Computed values

Fe7InN2 (space group Fm-3m), compare: mixture / LDA / DFT-LDA atomic volume: 10.11 Å3/atom / energy of formation ΔE$_f$ (DFT-LDA): -0.112 eV per atom / largest magnetic moment on any atom from DFT-LDA: 2.95 Bohr magnetons
AlIn$_3$P$_4$ (space group P-43m) / HSE06 / calculated VBM–CBM gap: 2.01 eV; vs experiment: AlIn3P4 (alloy, P63mc): band gap = 2.05 eV (nanostructure, 300 K, cathodoluminescence)
MgOHF (space group Pnma) / G0W0@r2SCAN / G₀W₀ onset energy for fast impact ionization by hot electrons: 17.91 eV / one-shot GW band gap adopted for the impact-ionization rate calculation: 9.24 eV / onset energy of fast impact ionization for holes (G0W0): 18.2 eV
Cu5(SeO3)4Cl2 (space group P21/c) / r2SCAN+U / magnetic moment: 0.00 μ_B/atom
RhSn2 (space group I4/mcm) / Ziman's formula (on r2SCAN's electron-phonon coupling, with PBEsol's spin-orbit correction) / relative increase in electron-phonon resistivity with temperature at 300 K in r²SCAN (spin-orbit correction included, if any): 0.348 % per K
BiPr$_3$Te$_2$ (space group Cmmm) / Meep, on r2SCAN+rVV10 / wire-grid extinction ratio (ER) at λ = 193 nm: 20.4 dB / transmission of the wire grid at 193 nm: 30 %
CdCu$_2$GeSe$_2$S$_2$ (space group Pmn2$_1$) / r2SCAN / volume: 21.4 Å3/atom
Pd$_5$KAs$_3$ (space group Cmcm) / r2SCAN / ρ(300 K): 78.7 μΩ cm
(11-20) ZnMg$_4$S$_5$ surface (space group R3m) / r2SCAN / VBM depth below vacuum: 6.34 eV
Rh$_3$Te$_8$ (space group R-3) / r2SCAN+rVV10 / ρ: 8.19 g/cm^3 / energy relative to competing phases: -19 meV/atom / E$_{coh}$ per atom: 3.82 eV per atom / density of states at the Fermi level: 0.30 per eV per atom
CuAg$_2$PTe$_4$ (space group I-42m) / HSEsol / volume: 28.0 Å3/atom
Ga$_2$GeSe (space group I-42d), temperature: 300 / HSE06 / κ$_L$ along c at 300 K (HSE06, phonon BTE): 8.86 W/m·K
TiLiF$_5$ (space group C2/c) / r2SCAN+U / magnetic moment: 0.00 μ_B/atom
HfMgBr$_6$ (space group R3) / Meep, on r2SCAN+U with the gap of HSE06 / wire-grid extinction ratio (ER) at λ = 248 nm: 22.3 dB / transmission of the wire grid at 248 nm: 51 %
olivine-type Mg$_2$SiS$_4$ (space group Pnma) / HSE06 / calculated VBM–CBM gap: 4.03 eV
Gd2Ti2O7 (space group Fd-3m) / r2SCAN / calculated direct band gap: 3.28 eV; vs experiment: band gap = 3.5 eV (cubic pyrochlore)
Ag$_3$NSeO$_3$ (space group R3c) / r2SCAN+rVV10 / calculated VBM–CBM gap: 0.89 eV
SnAl$_2$Ga$_3$La$_3$O$_{14}$ (space group P321) / DD-RSH-CAM with spin-orbit coupling / calculated VBM–CBM gap: 7.02 eV
Zn3TeS2 (space group Cc) / AMSET without the carriers' screening of phonons (r2SCAN's bands fitted to HSE06's, with spin-orbit coupling) / fraction of electron scattering due to polar phonons in the pure crystal at 300 K: 97 % / best-to-worst-axis S²σ ratio at 300 K from AMSET, at the electron concentration that maximizes the best-axis S²σ: 1.0 / maximum n-type power factor along the best axis at 300 K (AMSET): 2.9 μW/(cm K²) / σ (AMSET, n$_e$ = 10¹⁹ cm⁻³, T = 300 K): 258 S/cm / AMSET carrier mobility at an n-type doping level of 10¹⁹ cm⁻³ and T = 300 K: 161 cm2/V·s
InCu$_4$Ca (space group F-43m) / r2SCAN / ρ: 7.33 g/cm^3 / energy relative to competing phases: 18 meV/atom / E$_{coh}$ per atom: 3.53 eV per atom / density of states at the Fermi level: 0.43 per eV per atom
Bi$_5$O$_{10}$N (space group P2$_1$/c) / r2SCAN with the gap of HSE06, with independent particles / extinction coefficient k of the film at 365 nm: 0.00 / 365 nm refractive index (RI) of the film: 2.34
anti-CdI2-type Ti$_2$O (space group P-3m1) / r2SCAN / ρ(300 K): 19.5 μΩ cm
GaFeMn (space group P4/mmm) / r2SCAN / volume: 13.3 Å3/atom
AlHf$_2$Ge$_3$ (space group Amm2) / the bands' velocities (r2SCAN, with PBEsol's spin-orbit correction) / Drude plasma energy at the r2SCAN level, with any correction for the spin-orbit interaction: 3.73 eV